PBEsol predicts that Nb4Ta3Mo2 [P-3m1, No. 164] has a volume per atom of 17.0 Å³/atom.
MS1 predicts that CrPt2Ni [P4/mmm, No. 123] has a DOS within ~0.4 eV of EF of 0.808 states/eV per atom, a spin polarization around the Fermi energy of 25.16 % and a maximum local spin moment of 2.918 Bohr magnetons.
PBEsol predicts that VWO5 [Amm2, No. 38] (lattice parameters set to RuWO5 values) (remark: without LO-TO splitting) has a highest optical phonon frequency at Γ of 719 cm⁻¹.
PET-OMAD-S (machine-learned potential) gives MgZn3Se2Te2 [Amm2, No. 38] a volume per atom of 26.2 Å³/atom.
DD-r2SCANH predicts that Na3InI2Cl4 [P-1, No. 2] (+2% biaxial strain parallel to (001)) has a calculated smallest valence-to-conduction band gap at the same k-point of 4.712 eV.
PBEsol gives InSn [P4/mmm, No. 123] (remark: without LO-TO splitting) a highest optical phonon frequency at Γ of 95 cm⁻¹.
PBEsol gives Nb2Zr4B3C [C2, No. 5] (remark: without LO-TO splitting) a highest optical phonon frequency at Γ of 620 cm⁻¹.
r2SCAN predicts that CaLu2O4 [Cmcm] has a volume per atom of 13.3 Å³/atom. As measured, CaLu2O4 (Pnma) has a volume of 13.29 Å³/atom (diffraction).
LDA gives fluorite-type SnO2 [Fm-3m] (remark: doubtful: it includes the strain energy of another functional's geometry) an E_form of -1.81 eV/atom. In the lab, SnO2 (tetragonal, P42/mnm) shows a formation enthalpy of -580.7 kJ/mol, or -2.006 eV/atom (298 K).
PBEsol predicts that Cd4SnSe3Te2 [R3m, No. 160] has a volume per atom of 24.9 Å³/atom.
MACE-MPA-0 (machine-learned potential) predicts that Ba2Cu [I4/mmm, No. 139] (lattice parameters set to Ba2Ag values) (remark: without LO-TO splitting) has a highest optical phonon frequency at Γ of 85 cm⁻¹.
HSE12+SOC gives MgLa2GeO6 [R-3, No. 148] (ε_[11-20] = +2%, uniaxial) a volume per atom of 11.7 Å³/atom.